Computed values

K2Ni3F8 in C2/m / r²SCAN+U (remark: the magnetic order is undecided) / largest local moment: 1.75 μ_B / magnetic polarization J: 0.36 T / energy of the lowest non-ferromagnetic order relative to the ferromagnetic state: 0.0 meV per magnetic atom
CsCl-type MnHg in Pm-3m / DFT-r2SCAN / largest local moment: 4.25 μ_B / magnetic polarization J: 0.00 T / absolute spin polarisation at the Fermi level: 0.00 % / energy of the lowest non-ferromagnetic order relative to the ferromagnetic state: -56 meV per magnetic atom [measured: ordered moment 3.9 μB (for Mn, neutron diffraction)]
Tl3MnO6 in R-3 / DFT-r2SCAN / largest local moment: 3.44 μ_B / magnetic polarization J: 0.06 T / absolute spin polarisation at the Fermi level: 72 % / energy of the lowest non-ferromagnetic order relative to the ferromagnetic state: -52 meV per magnetic atom
L10 FePd in P4/mmm / DFT-r2SCAN / largest local moment: 3.27 μ_B / magnetic polarization J: 1.49 T / absolute spin polarisation at the Fermi level: 59 % / energy of the lowest non-ferromagnetic order relative to the ferromagnetic state: 88 meV per magnetic atom [measured: ordered moment 3.01 μB (for Fe, extrapolated from room temperature to 0 K, by neutron diffraction); FePd (L1_0, P4/mmm): saturation magnetisation 1.37 T (298 K)]
CaYO2(O2) in Cm, no. 8 / DFT-r2SCAN / largest local moment: 0.31 μ_B / magnetic polarization J: 0.00 T / energy of the lowest non-ferromagnetic order relative to the ferromagnetic state: -2 meV per magnetic atom
FeCo5Ga2 in I4/mmm, no. 139 / DFT-r2SCAN / largest local moment: 3.04 μ_B / magnetic polarization J: 1.37 T / absolute spin polarisation at the Fermi level: 17 % / energy of the lowest non-ferromagnetic order relative to the ferromagnetic state: 22 meV per magnetic atom
Fe9Co2 in C2/m, no. 12 / DFT-r2SCAN / largest local moment: 2.84 μ_B / magnetic polarization J: 2.52 T / absolute spin polarisation at the Fermi level: 50 % / energy of the lowest non-ferromagnetic order relative to the ferromagnetic state: 129 meV per magnetic atom
Ni6H in P-3m1, no. 164 / DFT-r2SCAN / largest local moment: 0.86 μ_B / magnetic polarization J: 0.68 T / absolute spin polarisation at the Fermi level: 74 % / energy of the lowest non-ferromagnetic order relative to the ferromagnetic state: 41 meV per magnetic atom
NbV3O8 in Amm2 / DFT-HSE06 / largest local moment: 1.49 μ_B / magnetic polarization J: 0.37 T / energy of the lowest non-ferromagnetic order relative to the ferromagnetic state: 3 meV per magnetic atom
RhO2 in Pa-3, no. 205 / DFT-r2SCAN / largest local moment: 0.34 μ_B / magnetic polarization J: 0.33 T / absolute spin polarisation at the Fermi level: 29 % / energy of the lowest non-ferromagnetic order relative to the ferromagnetic state: 32 meV per magnetic atom
Co3Pd8 in C2/m, no. 12 / DFT-r2SCAN / largest local moment: 2.29 μ_B / magnetic polarization J: 0.68 T / absolute spin polarisation at the Fermi level: 65 % / energy of the lowest non-ferromagnetic order relative to the ferromagnetic state: 25 meV per magnetic atom
Pm5Ag3 in P4/mmm, no. 123 / DFT-r2SCAN (remark: 4f moments left out) / largest local moment: 0.27 μ_B / magnetic polarization J: 0.00 T / absolute spin polarisation at the Fermi level: 0.00 % / energy of the lowest non-ferromagnetic order relative to the ferromagnetic state: -6 meV per magnetic atom
Zn3Mn3(AsO4)4 in P21/c, no. 14 / r²SCAN+U / largest local moment: 4.18 μ_B / magnetic polarization J: 0.00 T / energy of the lowest non-ferromagnetic order relative to the ferromagnetic state: -6 meV per magnetic atom
Ba2LaRuO6 in C2/m / DFT-r2SCAN / largest local moment: 1.61 μ_B / magnetic polarization J: 0.00 T / energy of the lowest non-ferromagnetic order relative to the ferromagnetic state: -33 meV per magnetic atom [measured: ordered moment 1.96 μB (for Ru, give or take 0.1, by neutron diffraction)]
Rh2MnPb in Fm-3m, no. 225 / DFT-r2SCAN / largest local moment: 4.08 μ_B / magnetic polarization J: 0.91 T / absolute spin polarisation at the Fermi level: 59 % / energy of the lowest non-ferromagnetic order relative to the ferromagnetic state: 119 meV per magnetic atom [measured: saturation moment per atom 1.03 μB (saturation magnetisation)]
ScFeAl in Cmcm, no. 63 / DFT-r2SCAN / largest local moment: 2.46 μ_B / magnetic polarization J: 0.38 T / absolute spin polarisation at the Fermi level: 17 % / energy of the lowest non-ferromagnetic order relative to the ferromagnetic state: 26 meV per magnetic atom